Task: estimate the PBE result for Zn substituting for Cu in hcp Cu in P63/mmc (under -1.2% of biaxial strain in the (0001) plane, 4.17% Zn).
Answer: density of states within about 0.4 eV of the Fermi level 0.329 states/eV per atom

Q: What does PET-OMat-S (machine-learned potential) give for In3Al2GaN6 in Cm?
A: The volume is 13.3 Å³/atom.

Task: estimate the PBE+D3(BJ) result for a neutral Ca-site vacancy in Sr₂CaO₃ in No. 164 (under -2.4% of biaxial strain in the (0001) plane ({111} on the underlying cubic axes), 24-atom cell).
Answer: net spin moment of the cell 2 μB and largest spin moment on one atom 0.297 μB

Q: What does revTPSS give for WMoAl₆ in No. 2?
A: The density of states within about 0.4 eV of the Fermi level is 0.483 states/eV per atom, the spin polarisation near the Fermi level is 8.69 % and the largest spin moment on one atom is 0.463 μB.

Q: What does PBEsol give for B2 YCu (110) (14.5 Å film)?
A: The work function is 3.28 eV.

Q: What does RPBE give for AuCuSn₈ (010) in No. 21 (5.9 Å film)?
A: The calculated band gap is 0.00 eV.

Q: What does RPBE give for N incorporated on the O sublattice in Zr₄Pd₂O in No. 227 (1 in 4) (remark: doubtful: it includes the strain energy of another functional's geometry)?
A: The substitution energy is 1.19 eV.

Task: estimate the r2SCAN result for Ni₂InBi (100) in No. 31 (4.0 Å film).
Answer: work function 4.12 eV

Q: What does vdW-DF-cx give for B2 CoAl (110) (10.0 Å film) (remark: doubtful: it includes the strain energy of another functional's geometry)?
A: The surface energy is 2.57 J/m2.

Task: estimate the PBE result for a freestanding sheet of Bi₂Se₂Te.
Answer: lattice constant a 4.267 Å and height between the outermost atoms 7.301 Å

Task: estimate the r2SCAN result for a freestanding sheet of orthorhombic GeS (3 layers).
Answer: calculated band gap 1.76 eV
Measurements on GeS (Pnma) find a band gap of 1.6 eV (nanostructure, 60 layers, absorption edge).

Q: What does PBE+D3(BJ) give for Bi incorporated on the Te sublattice (next to 3 Mo) in WMoS₂Te₂ in No. 156 (1 in 8)?
A: The calculated widest gap near the Fermi level is 0.315 eV and the calculated gap between filled and empty levels is 0.000 eV.

Q: What does PBEsol give for a neutral Y-site vacancy in YCu₃Te₃ in No. 148 (28-atom cell)?
A: The mean outward shift of the defect site's first shell of neighbours is -0.031 Å and the largest shift of a host atom is 0.306 Å.

Q: What does rev-vdW-DF2 give for a neutral Mo-site vacancy (site 1 of 2) in NbWMo₂S₈ in No. 25 (24-atom cell, from the pure elements)?
A: The formation energy is 6.51 eV.

Q: What does MEAM (force field) give for CoCu₅ (001) in No. 10 (6.2 Å film)?
A: The surface energy is 1.20 J/m2.

Task: estimate the LDA result for FeB-type TiSi in No. 62.
Answer: density of states within about 0.2 eV of the Fermi level 0.289 states/eV per atom

Task: estimate the LDA result for a neutral Se-site vacancy (next to 3 W) in WMoSe₂Te₂ in No. 156 (24-atom cell, from the pure elements) (remark: doubtful: it includes the strain energy of another functional's geometry).
Answer: formation energy 3.69 eV

Task: estimate the LDA result for the (10-10) surface of 4H-SiC in P63mc (8.0 Å film, hydrogen-capped).
Answer: ionization energy 5.18 eV

Q: What does PBEsol give for Ag substituting for Cd in SrCd2PAs in P4mm (8.33% Ag)?
A: The lattice constant a is 4.345 Å, the lattice constant c is 7.098 Å, the mean distance from the doped site to its 8 nearest neighbours is 2.849 Å and the change in volume per atom is -0.885 %.

Task: estimate the PBE0@PBE result for a sheet of InTe in R3m (3 layers) (remark: doubtful).
Answer: ionization energy 5.38 eV

Task: estimate the r2SCAN result for a freestanding sheet of GaTeCl.
Answer: lattice constant a 4.115 Å, lattice constant b 5.889 Å and height between the outermost atoms 5.251 Å

Q: What does PBEsol give for MgZn4O5 in I-4m2?
A: The lattice constant a is 3.235 Å and the lattice constant c is 22.64 Å.

Q: What does HSE06@PBE give for Ga incorporated on the Al sublattice in AlN (1 in 18)?
A: The calculated widest gap near the Fermi level is 5.380 eV and the calculated gap between filled and empty levels is 5.380 eV.
Experiment gives undoped AlN (2H, P63mc) a band gap of 6.2 eV (direct).

Task: estimate the PBE result for RuO₂ (001) in No. 136 (7.8 Å film).
Answer: density of states within about 0.2 eV of the Fermi level 0.516 states/eV per atom